DFT results

- KNaPt4Se3S3 [Cm, no. 8], under biaxial strain of -0.8% in the (001) plane: DFT (PBE) lattice constant a 12.61 Å, lattice constant b 7.264 Å, lattice constant c 7.623 Å, density 6.776 g/cm³, mean distance to the nearest neighbour 2.513 Å, shortest distance from Na to its first shell of neighbours 3.047 Å
- NbW3S7Se [Cm, no. 8], under uniaxial strain of +2% in the [100] direction: PBE+D3(BJ) lattice constant a 25.28 Å, lattice constant b 3.206 Å, lattice constant c 5.557 Å, density 7.193 g/cm³, mean distance to the nearest neighbour 2.424 Å, shortest distance from W to its first shell of neighbours 2.406 Å
- Ti2MoPtSi4 [Pm, no. 6], external pressure of 8 GPa: DFT (PBEsol) lattice constant a 4.679 Å, lattice constant b 3.611 Å, lattice constant c 6.684 Å, density 7.413 g/cm³, mean distance to the nearest neighbour 2.446 Å, shortest distance from Si to its first shell of neighbours 2.406 Å
- Zr2Mo5CrN8 [P2/m], +1.2% biaxial strain in the (001) plane: DFT (PBEsol) lattice constant a 5.014 Å, lattice constant b 2.915 Å, lattice constant c 11.23 Å, density 8.357 g/cm³, mean distance to the nearest neighbour 2.141 Å, shortest distance from Zr to its first shell of neighbours 2.236 Å
- MgSn2O3, 2D sheet, uniaxial Δa/a_0 = +4%, with a the shortest lattice vector: DFT-LDA lattice constant a 5.604 Å, lattice constant b 16.09 Å, mean distance to the nearest neighbour 2.053 Å, height between the outermost atoms 2.321 Å, shortest distance from O to its first shell of neighbours 1.972 Å, longest distance from O to its first shell of neighbours 2.257 Å
- WRuIr2O8 [Cmmm], -1% biaxial strain in the (010) plane: DFT (PBE) lattice constant a 6.438 Å, lattice constant b 6.674 Å, lattice constant c 6.126 Å, density 10.06 g/cm³, mean distance to the nearest neighbour 1.951 Å, shortest distance from Ir to its first shell of neighbours 1.989 Å
- Na2ZnBr4 [Pnma, no. 62], under biaxial strain of +0.8% in the (001) plane: DFT (PBEsol) lattice constant a 14.54 Å, lattice constant b 8.594 Å, lattice constant c 6.660 Å, density 3.440 g/cm³, mean distance to the nearest neighbour 2.555 Å, shortest distance from Na to its first shell of neighbours 2.924 Å [experiment: Na2ZnBr4 (Pnma): a = 14.463, b = 8.53, c = 6.766 Å (diffraction, on the paper's own axes)]
- ScInAl2O6 [R3, no. 146]: DFT (PBEsol) lattice constant a 5.110 Å, lattice constant c 13.25 Å, density 5.148 g/cm³, mean distance to the nearest neighbour 1.925 Å, shortest distance from O to its first shell of neighbours 1.882 Å, longest distance from O to its first shell of neighbours 2.285 Å
- Ti2CN [P4/mmm], +1% biaxial strain in the (001) plane: DFT (PBEsol) lattice constant a 3.033 Å, lattice constant c 4.234 Å, density 5.192 g/cm³, mean distance to the nearest neighbour 2.117 Å, shortest distance from N to its first shell of neighbours 2.117 Å, longest distance from N to its first shell of neighbours 2.144 Å
- sillimanite (Al2SiO5), under biaxial strain of -1.5% in the (100) plane: DFT (PBEsol) lattice constant a 7.814 Å, lattice constant b 5.703 Å, lattice constant c 7.405 Å, density 3.262 g/cm³, mean distance to the nearest neighbour 1.678 Å, shortest distance from O to its first shell of neighbours 1.586 Å [experiment: Al2SiO5 (Pnma): a = 7.681, b = 5.777, c = 7.488 Å (298 K, diffraction, on the paper's own axes); unstrained Al2SiO5 (sillimanite, Pnma): density = 3.241 g/cm³ (single crystal, 298 K)]
- ordered CdTe0.75Se0.25 [P-43m, no. 215], under biaxial strain of +0.5% in the (111) plane: DFT (PBE) lattice constant a 6.528 Å, density 5.439 g/cm³, mean distance to the nearest neighbour 2.778 Å, shortest distance from Se to its first shell of neighbours 2.728 Å, longest distance from Se to its first shell of neighbours 2.732 Å, strain normal to the (111) plane -0.395 %
- AgCrTe2 [R3m, no. 160], under biaxial strain of +1% in the (0001) plane: DFT (PBE) lattice constant a 4.151 Å, lattice constant c 21.53 Å, density 6.436 g/cm³, mean distance to the nearest neighbour 2.751 Å, shortest distance from Ag to its first shell of neighbours 2.717 Å, longest distance from Ag to its first shell of neighbours 3.091 Å
- Cu6FeGeS8 [F-43m, no. 216], external pressure of 20 GPa: DFT (PBEsol) lattice constant a 9.827 Å, density 5.363 g/cm³, mean distance to the nearest neighbour 2.108 Å, shortest distance from S to its first shell of neighbours 2.038 Å, longest distance from S to its first shell of neighbours 2.171 Å, change in volume -14.67 %
- MgHgZnS3 [P3m1, no. 156]: DFT (PBEsol) lattice constant a 3.696 Å, lattice constant c 9.101 Å, density 5.960 g/cm³, mean distance to the nearest neighbour 2.583 Å
- A-type La2O3, under uniaxial strain of +3% in the [11-20] direction: DFT (PBEsol) lattice constant a 3.887 Å, lattice constant c 5.996 Å, density 6.746 g/cm³, mean distance to the nearest neighbour 2.405 Å, shortest distance from La to its first shell of neighbours 2.357 Å, longest distance from La to its first shell of neighbours 2.761 Å [experiment: unstrained La2O3 (P-3m1): a = 3.938, c = 6.136 Å (298 K), density = 6.51 g/cm³ (theoretical full density)]
- CaPbS2 [R-3m, no. 166]: DFT (PBEsol) lattice constant a 4.069 Å, lattice constant c 20.22 Å, density 5.348 g/cm³, mean distance to the nearest neighbour 2.861 Å